C20H24N4O10 [P-1] by mTASK (remark: doubtful) => hole effective mass mh* harmonically averaged over directions 4.926 mₑ
Ni₂O₆Y [P3̄1m, No. 162] by PET-OMat-S (machine-learned potential) (remark: without LO-TO splitting) => ω_max(Γ) 665 cm-1
quadruple perovskite Bi₂CdCl₁₂Cs₄ by HSE06 hybrid DFT => computed min. direct gap 3.974 eV, hole effective mass mh* harmonically averaged over directions 1.317 mₑ; vs lab value: optical gap 3.33 eV (powder, diffuse reflectance)
AlCuNi₂ [P4/mmm, No. 123] by WC => near-Fermi-level density of states (DOS, window half-width ≈ 0.2 eV) 0.273 states/eV per atom, average vF 4.236 10⁵ m/s